First-principles data

Crystal & Symmetry & System & Functional & Remark & Result & experiment \\
\hline
InAl3N4 & R3m & - & PET-OMAD-S (machine-learned potential) & - & elastic stiffness constant C$_{44}$ 77.05 GPa; isotropic Poisson ratio (VRH) 0.277; Vickers hardness H$_{V}$ from an empirical formula 13.83 GPa; polycrystalline longitudinal sound velocity 8.143 km/s; speed of sound (shear waves, polycrystal) 4.523 km/s; θ$_{D}$ from the mean sound velocity 661.2 K & - \\
ordered Mg$_{0.8}$Zn$_{0.2}$Se & No. 166 & - & PBEsol & - & formation energy -1.08 eV per atom & - \\
Sn$_{2}$GeSe$_{3}$ & No. 15 & - & PBEsol & - & V/N 24.6 Å³ per atom & - \\
orthorhombic Zr$_{3}$N$_{4}$ & - & - & PBEsol & - & Hill-averaged shear modulus G$_{H}$ 96.86 GPa; Young's modulus (Voigt–Reuss–Hill average) 251.8 GPa; isotropic Poisson ratio (VRH) 0.300; polycrystalline longitudinal sound velocity 7.253 km/s; speed of sound (shear waves, polycrystal) 3.877 km/s & Zr3N4 (Pnma): Young's modulus 171.5 GPa (film, mean of five paired hardness and modulus readings) \\
Ca3SbBrCl2 & P4/mmm & - & HSE06 & - & incompressibility 33 GPa & - \\
AuGa2 & Fm-3m & - & AM05 & - & near-Fermi-level density of states (DOS, window half-width ≈ 0.2 eV) 0.310 states/eV per atom; average band velocity magnitude at E$_{F}$ 11.22 10⁵ m/s & - \\
Co2Pd2Pt & I4mm & on the lattice of Co2Pd2Ni & HSE06 & - & magnetization M 0.97 μB/atom & - \\
SrCa$_{2}$CuSi$_{2}$O$_{8}$ & No. 164 & - & PBEsol & - & theoretical band-gap energy 0.00 eV & - \\
Sc$_{5}$SbTe$_{4}$ & No. 71 & - & HSE06 & - & near-Fermi-level density of states (DOS, window half-width ≈ 0.2 eV) 0.526 states/eV per atom & - \\
Ag3VS3Te & R3m & - & r2SCAN & - & V/N 27.8 Å³ per atom & - \\
Sr3TiFe2O9 & P4/mmm & -1.6% uniaxial strain along [110] & r2SCAN & - & near-Fermi-level density of states (DOS, window half-width ≈ 0.4 eV) 0.107 states/eV per atom; spin polarization P close to the Fermi level 22.57 %; highest spin moment of any atom 3.398 μB; elastic strain energy 2.761 meV/atom; uniaxial stress (tension positive) -4.572 GPa & - \\
TiAg$_{2}$Al$_{5}$ & No. 139 & - & r2SCAN+rVV10 & - & theoretical band-gap energy 0.00 eV & - \\
C$_{9}$H$_{5}$N & No. 2 & at 1 GPa & HISS & doubtful & average electron effective mass 2.04 m_0 & - \\
PbGe$_{4}$ & No. 166 & - & HSE06 & - & theoretical band-gap energy 0.00 eV & - \\
Ce$_{3}$Co$_{2}$Zn$_{2}$ & No. 12 & - & r2SCAN & doubtful: it includes the strain energy of another functional's geometry & formation energy -0.13 eV per atom & - \\
RuCo$_{2}$NiAl$_{4}$ & No. 123 & +2.4% biaxial strain in the (100) plane, other dimensions held & HSE03 & - & near-Fermi-level density of states (DOS, window half-width ≈ 0.2 eV) 0.242 states/eV per atom; spin polarization P close to the Fermi level 8.59 %; highest spin moment of any atom 1.358 μB & - \\